Calculated properties

PBE+D3(BJ) predicts that edgarbaileyite (Hg₆Si₂O₇) (-0.8% [100] uniaxial strain) has a volume per atom of 17.2 Å³/atom. In experiments on unstrained Hg6Si2O7 (C2/m), the volume is 16.74 Å³/atom (diffraction).

GGA-PBEsol gives tetragonal Mg₃ZnS₄ (#123) (pressurized to 6 GPa) a volume per atom of 15.9 Å³/atom.

r²SCAN gives orthorhombic GeSiO₄ (#20) a volume per atom of 15.3 Å³/atom.

PET-OMat-S (machine-learned potential) predicts that Cd5SSe2Te2 (R3m) (-3% biaxial strain in the (0001) plane) has a volume per atom of 30.5 Å³/atom.